Simulation summary

We ran LAK on Li2PtC2 [P-3m1] (-0.5% uniaxial strain along [11-20]) and found that its strain energy E_s is 0.058 meV/atom and its applied uniaxial stress (σ > 0 for tension) is -0.176 GPa. Experiment gives Ge (Fd-3m) a volume of 22.63 Å³/atom (diffraction). We ran Tersoff (force field) on 4H-Ge and found that its volume per atom is 22.6 Å^3/atom. In the lab, SrMoO4 (I41/a) shows a volume of 14.55 Å³/atom (diffraction). We ran DFT (PBE) on tetragonal SrMoO₄ and found that its volume per atom is 15.2 Å^3/atom. We ran WC on trigonal Cd5 Te6 Zn1 [#157] (biaxial ε_∥ = -2%, (0001) plane) and found that its volume per atom is 32.0 Å^3/atom. When rhombohedral ordered In₀.₅Ga₀.₅Se [#160] is calculated with PET-OMat-S+D3(BJ) (machine-learned potential) (remark: without LO-TO splitting), the highest-frequency Γ mode without LO–TO splitting is 260 cm⁻¹. We ran PET-MAD-S 1.6 (machine-learned potential) on trigonal C6 Si5 Sn1 [#156] and found that its wavenumber of the lowest-lying optical phonon at the Brillouin zone centre (negative if imaginary) is 92.36 cm⁻¹. When tetragonal ordered HgSe₀.₈Te₀.₂ [#119] (-1% [001] uniaxial strain) is calculated with Stillinger-Weber (force field), the volume per atom is 29.1 Å^3/atom. When CoRu3GeSi3 [Pm] is calculated with WC, the computed band-gap energy is 0.00 eV. We ran DFT (LDA) on orthorhombic Hf1 O8 Sn3 [#65] (biaxial ε_∥ = -1.5%, (001) plane) and found that its computed lowest direct band-gap energy E_dir is 1.635 eV. When a sheet of MoS2 is calculated with AM05 (remark: without LO-TO splitting), the highest-frequency Γ mode without LO–TO splitting is 476 cm⁻¹. We ran PET-MAD-S 1.6+D3(BJ) (machine-learned potential) on tetragonal Ag1 Ba1 Ge1 Li1 Se4 [#82] (+2% [001] uniaxial strain) and found that its strain energy E_s is 1.004 meV/atom and its applied uniaxial stress (σ > 0 for tension) is 0.600 GPa. We ran PBE+D3(BJ) on LiSe2O2Cl [Imm2] (on the lattice of LiS2O2Cl) and found that its ⟨d_NN⟩ is 1.828 Å and its average distance from the Se site to the atoms in its nearest-neighbour shell is 2.188 Å. When tetragonal Hf1 O6 Pb2 Ti1 [#123] is calculated with DFT (PBE), the computed band-gap energy is 1.67 eV. We ran DFT (r2SCAN) on orthorhombic Cu1 K3 Mn1 O4 [#63] and found that its maximum site-projected spin moment is 3.610 Bohr magnetons. We ran DFT (PBE) on In2AlP3 [P3m1] (+0.8% uniaxial strain along [0001]) and found that its lattice parameter a is 4.093 Å, its lattice constant c is 10.14 Å, its density is 3.947 g/cm3, its ⟨d_NN⟩ is 2.477 Å, its minimum first-shell distance around In is 2.541 Å and its longest In bond length in the first coordination shell is 2.593 Å. We ran MACE-MPA-0 (machine-learned potential) on tetragonal Ba1 Ir1 O4 Pb1 [#107] (remark: without LO-TO splitting) and found that its highest-frequency Γ mode without LO–TO splitting is 535 cm⁻¹. When tetragonal K2 Nb1 O6 Ta1 [#123] is calculated with DFT (PBE), the volume per atom is 13.1 Å^3/atom. We ran PET-OMat-S (machine-learned potential) on Ru4Mo3 [R-3m] and found that its wavenumber of the lowest-lying optical phonon at the Brillouin zone centre (negative if imaginary) is 54.84 cm⁻¹. When monoclinic Al1 Ga1 In2 P4 [#8] (biaxial ε_∥ = -2%, (001) plane) is calculated with DFT (PBEsol) (remark: without LO-TO splitting), the highest-frequency Γ mode without LO–TO splitting is 442 cm⁻¹. When Mo4SeTe7 [P3m1] is calculated with rev-vdW-DF2, the harmonic average of the effective mass of holes over crystal directions is 1.597 mₑ. We ran GW (G0W0 from PBE) on trigonal ordered Ga₀.₅Al₀.₅N [#156] (biaxial ε_∥ = +1%, (0001) plane) and found that its computed lowest direct band-gap energy E_dir is 3.825 eV. We ran SevenNet-l3i5 (machine-learned potential) on hexagonal Au1 Bi2 [#191] and found that its ΔE_f is 0.19 eV/atom. When Cu5FeSe6 [P3m1] (+1.5% biaxial strain in the (0001) plane) is calculated with DFT (PBEsol), the lattice parameter a is 3.895 Å, the lattice constant c is 17.41 Å, the density is 6.150 g/cm3, the ⟨d_NN⟩ is 2.363 Å, the minimum first-shell distance around Se is 2.337 Å and the longest Se bond length in the first coordination shell is 2.434 Å. Experimentally, unstrained HgTe (F-43m) has a volume of 33.50 Å³/atom (diffraction). When cinnabar HgTe (biaxial ε_∥ = -0.5%, (0001) plane) is calculated with DFT (r2SCAN), the volume per atom is 32.5 Å^3/atom.